{"compound": "In2S3", "space_group": "C2/m", "system": "+2% biaxial strain in the (001) plane", "method": "HSE", "calculated energy gap [eV]": 1.8, "lab value": "unstrained In2S3 (beta, tetragonal, I41/amd): band gap 2.0 eV (single crystal, optical absorption)"}
{"compound": "monoclinic NbSe2Br2", "space_group": "C2/m, no. 12", "method": "r2SCAN+D3(BJ)-ATM+SOC", "calculated energy gap [eV]": 1.1}
{"compound": "orthorhombic CsK3Cl4", "space_group": "Cmmm, no. 65", "system": "(010)-plane biaxial strain: +1.5%", "method": "r²SCAN", "calculated energy gap [eV]": 5.5}
{"compound": "B20 NiSi", "space_group": "P213", "system": "+2.4% uniaxial strain along [111]", "method": "r²SCAN", "calculated energy gap [eV]": 0.0, "lab value": "unstrained NiSi (Pnma): band gap 0 eV (a metal, no gap)"}
{"compound": "trigonal AlBNP", "space_group": "P3m1, no. 156", "system": "-3% [1-100] uniaxial strain, lateral dimensions fixed", "method": "DD-PBE0", "calculated energy gap [eV]": 1.7}
{"compound": "trigonal CaMgVI6", "space_group": "P312, no. 149", "system": "(0001)-plane biaxial strain: +1%", "method": "HSE06+D3", "calculated energy gap [eV]": 4.0}
{"compound": "tetragonal Li2NaTaS4", "space_group": "P-42m, no. 111", "method": "TASK", "calculated energy gap [eV]": 4.0}
{"compound": "orthorhombic NiGe", "space_group": "Pnma", "system": "-1% biaxial strain in the (001) plane", "method": "WC", "calculated energy gap [eV]": 0.0}
{"compound": "tetragonal BeCN2", "space_group": "I-4m2, no. 119", "system": "(001)-plane biaxial strain: +3%", "method": "r²SCAN", "calculated energy gap [eV]": 4.3}
{"compound": "monoclinic AgSn2Br5", "space_group": "C2/c, no. 15", "method": "optB88-vdW", "calculated energy gap [eV]": 2.3}
{"compound": "tetragonal SrCuAgTe2", "space_group": "I-4m2, no. 119", "method": "revTPSS", "calculated energy gap [eV]": 0.5}
{"compound": "monoclinic La4AsPI4", "space_group": "C2/m, no. 12", "method": "rev-vdW-DF2", "calculated energy gap [eV]": 0.0}
{"compound": "monoclinic SrCuIn", "space_group": "C2/m, no. 12", "method": "r2SCAN+SOC", "calculated energy gap [eV]": 0.0}
{"compound": "SrS3", "space_group": "Aea2", "method": "DD-RSH-CAM", "calculated energy gap [eV]": 2.8}
{"compound": "cubic ScNi4Ag", "space_group": "F-43m, no. 216", "method": "HSE", "calculated energy gap [eV]": 0.0}
{"compound": "orthorhombic TaMoPt2Al4", "space_group": "Pmmm, no. 47", "method": "BEEF-vdW", "calculated energy gap [eV]": 0.0}
{"compound": "Ag2CaCl4", "space_group": "C2/m", "method": "DD-RSH-CAM", "calculated energy gap [eV]": 5.8}
{"compound": "tetragonal HfCu6Ga", "space_group": "P4/mmm, no. 123", "method": "HSE03", "calculated energy gap [eV]": 0.0}
{"compound": "tetragonal Mg2Y3Sc", "space_group": "P4/mmm, no. 123", "system": "-1.5% [100] uniaxial strain", "method": "HSE", "calculated energy gap [eV]": 0.0}
{"compound": "tetragonal Pb2ScTaO6", "space_group": "P4/mmm, no. 123", "system": "constrained to the Pb2AlTaO6 lattice", "method": "LDA", "calculated energy gap [eV]": 1.6}
{"compound": "hexagonal Zr5Zn", "space_group": "P-62m, no. 189", "system": "shear strain of +2.25% between the [1-100] and [11-20] directions", "method": "HSE", "calculated energy gap [eV]": 0.0}
{"compound": "cubic Cs2LiAlCl6", "space_group": "Fm-3m, no. 225", "method": "LDA", "calculated energy gap [eV]": 3.7}
{"compound": "Co2Ir2Ni", "space_group": "Cm", "method": "PBEsol+SOC", "calculated energy gap [eV]": 0.0}
{"compound": "cubic ZnPb3Te4", "space_group": "P-43m, no. 215", "method": "HSE", "calculated energy gap [eV]": 0.3}